Simulation summary

Compound & Space group & System & Functional & Remark & Result & observed \\
\hline
Se4SnTi & P-3m1, no. 164 & neutral Sn monovacancy, 24 atoms per supercell, pure elements as reference & rSCAN & doubtful: it includes the strain energy of another functional's geometry & energy of formation 4.25 eV & - \\
graphite (carbon) & P6_3/mmc, no. 194 & two-dimensional (2D) nanosheet, thickness of 3 layers & DFT (LDA) & - & WF 4.51 eV & C (graphene, P63/mmc): work function 4.6 eV (monolayer) \\
SnGeTiSiO8 & Imm2 & N substituting for O (next to 1 Ge, 1 Si and 1 Ti), 1 in 24 & DFT-PBEsol & - & net magnetic moment of the simulation cell (spin only) 1 Bohr magnetons; maximum spin magnetic moment on a single atom 0.585 Bohr magnetons & - \\
IrNa4O4 & I4/m, no. 87 & (001) surface plane, 7.1-Å-thick slab & DFT-PBE & - & E_vac − E_VBM 3.63 eV & - \\